DFT results

compound; space group; case; functional; remark; result; lab value
BaReN3; C2/c; -; DFT-r2SCAN; -; magnetization M 0.0 μB per atom; -
Zr8O3N; P2/m; (100) surface; DFT-r2SCAN; -; surface energy 1.8 J/m2; -
(111) Ta4NiAl surface; P4/mcc; spin-paired calculation; DFT-r2SCAN; -; surface energy 2.8 J/m2; -
PbNd3O6; R-3; temperature: 300; DFT-HSE06; -; κ_L along c at 300 K (HSE06, phonon BTE) 4.22 W m⁻¹ K⁻¹; -
AgCuCdSiTe4; I-4; -; DFT-r2SCAN; -; magnetization M 0.0 μB per atom; -
CaGa2P2; P63/mmc; -; G0W0@r2SCAN; -; "hole Fermi-surface complexity factor from one-shot GW 1.4; G0W0 hole effective mass along the lightest direction 0.10 m0; maximum directional hole effective mass (G₀W₀) 0.47 m0; assured hole Fermi-surface complexity factor N_v*K* at the G₀W₀ level 1.4; assured hole density-of-states effective mass (G0W0) 0.27 m0"; -
TaIr5; Cmmm; -; r2SCAN+rVV10; -; E_form -0.5 eV atom⁻¹; -
Li4Ni3Sn(PO4)4; Pm; -; r2SCAN+U, with HSE06's ε∞; -; ε_s 10; -
Bi2InS4; R-3m; -; r2SCAN+rVV10; -; "shear modulus μ 14 GPa; Young's modulus of elasticity 36 GPa"; -
Mg5ZnO6; C2/m; -; Boltzmann equation in the hybrid HSE06; -; "κ_L anisotropy (max/min) at 300 K from the HSE06 phonon BTE 1.11; lowest principal lattice thermal conductivity (LTC) at 300 K from an HSE06 phonon BTE calculation 16.62 W m⁻¹ K⁻¹; mean relative phonon linewidth at 300 K (HSE06) 1.3 %; average lattice thermal conductivity at 300 K from the Boltzmann transport equation (HSE06) 17.38 W m⁻¹ K⁻¹"; -
Pd2GaSe; P21/m; spin-paired calculation; r2SCAN+rVV10; -; "mass per unit volume 8.83 g/cm3; crystal binding energy relative to isolated atoms 4.08 eV atom⁻¹; DOS at the Fermi level 0.483 per eV per atom"; -
CsCd2I5; P21/m; -; r2SCAN+rVV10; -; magnetization M 0.0 μB per atom; -
Ag2CuRuO4; P2/m; -; r2SCAN+U; -; E_form -0.8 eV atom⁻¹; -
Ga2Te2S; Cc; -; DFT-HSE06; -; computed energy gap 2.4 eV; -
(21-30) NiAs-type MnSb surface; P63/mmc; -; DFT-r2SCAN; -; surface energy 0.9 J/m2; -
CsO3; P21/c; -; DFT-r2SCAN; -; V/N 20 Å³ per atom; -
LaSc4Te6; Cmcm; -; DFT-r2SCAN; -; "mass per unit volume 5.78 g/cm3; E_compound − E_competing phases 43 meV/atom; crystal binding energy relative to isolated atoms 4.53 eV atom⁻¹; DOS at the Fermi level 0.52 per eV per atom"; -
As8Se3; R-3m; -; r2SCAN+D4; -; E_form 0.0 eV atom⁻¹; -
RbMg4P3; P4/mmm; -; phonons at Γ and the response to a field (r2SCAN+rVV10); -; "ε_s (AMSET input) 12.1; effective polar phonon frequency in energy units 22 meV"; -
UMg3Ir4; P4/mmm; -; DFT-r2SCAN; -; B_0 162 GPa; -
Mo2O3; R-3c; -; Boltzmann equation in r2SCAN; without scattering by electrons; "κ_ph anisotropy (most conductive over least conductive direction) at T = 300 K in r2SCAN 1.41; lattice thermal conductivity along the least conductive direction at 300 K (r2SCAN) 34.46 W m⁻¹ K⁻¹; mean κ_lat at T = 300 K obtained by solving the phonon Boltzmann equation with r2SCAN force constants 39.13 W m⁻¹ K⁻¹"; -
FeNiAs4; P21/c; gap: HSE06, wavelength: 365, period: 100, width: 30, height: 150; Meep, on r2SCAN; -; "WGP ER (λ = 365 nm) 42.1 dB; TM transmittance of the wire-grid polarizer at 365 nm 63 %"; -
Nb2CuAl3; P4332; -; DFT-r2SCAN; -; B_0 163 GPa; -
GaCrSe3; Pnma; gap: own, wavelength: 365, period: 100, width: 30, height: 150; r2SCAN with the gap of VASP's r2SCAN+rVV10, with independent particles; -; "film RI at 365 nm 3.09; 365 nm k value of the film 1.18"; -
CuAlTe2; I-42d; -; Boltzmann equation in r2SCAN; -; "fraction of the phonon thermal conductivity carried by interband tunneling at 300 K (r2SCAN BTE) 1.13 %; ratio of largest to smallest principal lattice thermal conductivity at 300 K from the phonon Boltzmann equation at the r²SCAN level 1.01; lattice thermal conductivity along the least conductive direction at 300 K (r2SCAN) 9.80 W m⁻¹ K⁻¹; average relative linewidth ⟨Γ/ω⟩ at 300 K from the r2SCAN phonon Boltzmann equation 1.07 %; mean κ_lat at T = 300 K obtained by solving the phonon Boltzmann equation with r2SCAN force constants 9.85 W m⁻¹ K⁻¹"; thermal conductivity 0.0325 W/(cm K) (chalcopyrite)
CaMgSn; Pnma; -; DFT-r2SCAN; -; V/N 27 Å³ per atom; volume 26.68 Å³/atom (diffraction)
Hg2SnSiP4; I-4; temperature: 300; Boltzmann equation in the hybrid HSE06; -; "average lattice thermal conductivity at 300 K from the Boltzmann transport equation (HSE06) 2.94 W m⁻¹ K⁻¹; lowest principal lattice thermal conductivity (LTC) at 300 K from an HSE06 phonon BTE calculation 2.68 W m⁻¹ K⁻¹; κ_L anisotropy (max/min) at 300 K from the HSE06 phonon BTE 1.15; average phonon linewidth as a percentage of frequency at 300 K from a BTE calculation at the HSE06 level 1.14 %; coherence fraction κ_C/κ_L at 300 K (HSE06, BTE) 1.74 %"; -
Ca2V2O7; P-1; -; DFT-r2SCAN; -; "ε_∞ 3.61; lowest zone-centre optical mode frequency 58 cm-1; maximum phonon frequency ω_max at Γ (with NAC) 983 cm-1"; -
tetrarooseveltite (BiAsO4); -; -; DFT-HSE06; -; computed energy gap 4.4 eV; -
Ti3SiN2; P63/mmc; -; G0W0@r2SCAN; -; "G0W0 electron lifetime at 2 eV 3.8 fs; inelastic mean free path (IMFP) of 2 eV electrons from G₀W₀ 0.79 nm; inelastic mean free path (IMFP) of 5 eV electrons from G₀W₀ 0.3 nm; hot-hole lifetime at 2 eV (G0W0) 6.0 fs; hot-hole inelastic mean free path λ_h at 2 eV from one-shot GW 3.1 nm"; -
CsZnI3; Cmc21; -; DFT-HSE06; -; "computed E_g^dir 4.08 eV; computed fundamental gap including spin–orbit effects 3.78 eV"; -
Na3InO3; P-1; -; phonons at Γ and the response to a field (r2SCAN); -; "ε_s (AMSET input) 7.6; effective polar phonon frequency in energy units 45 meV"; -